Simulation summary

the Ge8 V11 (1 0 0) surface (Pnma) was studied in r²SCAN (remark: on (100), with the saddle 0.28 eV below the gas), where its barrier to splitting gaseous H2 in r2SCAN equals 0 eV. Within r²SCAN, Al2 Ca5 O14 Si3 (P1) is found to have a calculated least direct gap of 4.78 eV. A v_{N}^{0} center in Co3 In1 N1 (Pm-3m) was studied in r2SCAN with the RPA's correction, where its energy of a vacancy of N with the RPA's correction equals 0.33 eV. Within HSE, wurtz-stannite Ag2CdSiS4 is found to have a calculated least direct gap of 2.20 eV and a calculated band gap with spin-orbit coupling of 2.20 eV. Experimentally, it has a band gap of 2.56 eV (powder, diffuse reflectance). Ag8 B1 Ga7 S8 Te8 (P1) was studied in HSEsol, where its volume equals 24.2 Å³ per atom. Within r²SCAN, the Ac4 La1 Pt4 (1 0 1) surface (C2/m) is found to have a surface energy of 0.68 J/m². Within r2SCAN+rVV10, a neutral S vacancy in TlInS2-III (P63/mmc) (S-rich) is found to have a defect formation energy of 2.21 eV. Within r2SCAN+rVV10, Cd1 Li2 Se4 Sn1 (Pna2_1) is found to have a volume of 26.0 Å³ per atom. When Cd1 Li2 Se4 Sn1 (Pna21) is measured, the volume is 25.80 Å³/atom (293 K, diffraction). Within HSE06 (on a learned potential's structures, which DFT didn't relax again where its forces were small, with any size correction from that potential's own relaxations, and in HSE06's lattice), B2 Ga1 O6 Sc1 (R-3) is found to have a migration barrier for interstitial Cu along the easiest path, by HSE06 of 0.679 eV. Ho1 Nd3 O14 Zr4 (R-3m) was studied in HSE (remark: 4f levels left out), where its calculated least direct gap equals 4.91 eV and its calculated band gap with spin-orbit coupling equals 4.86 eV. the Fe8 Mn1 O16 Zn3 (1 1 0) surface (P-4m2) was studied in r2SCAN+U, where its adsorption energy of H on an anion equals -1.08 eV. Within an optimally tuned hybrid (PBE-based, with a spin-orbit correction), Ag1 In1 Te4 Zn2 (I-4) is found to have a calculated excess of the least direct gap over the band gap, by the optimally tuned hybrid of 0.00 eV. Within r2SCAN+rVV10, Ge3 Sr5 (I4/mcm) is found to have a density of 4.21 g/cm³, an energy above competing phases of 8 meV/atom, a cohesive energy of 3.41 eV/atom and a states at Fermi level of 0.28 per eV per atom. Within r²SCAN, B4 Mo2 Ta1 V1 (Amm2) is found to have a density of 9.48 g/cm³, an energy above competing phases of 12 meV/atom, a cohesive energy of 6.79 eV/atom and a states at Fermi level of 0.44 per eV per atom. Al1 Ge1 Th1 (I4_1md) was studied in r²SCAN, where its shear modulus equals 40 GPa and its Young's modulus equals 107 GPa. Within the study of a defect (r2SCAN, against HSE06's band edges), an Ag_{i} center in orthorhombic barium germanate is found to have a defect's formation energy in mid-gap, under the growth that favours it of 1.49 eV and an interstitial's formation energy in mid-gap, from its element of 1.49 eV.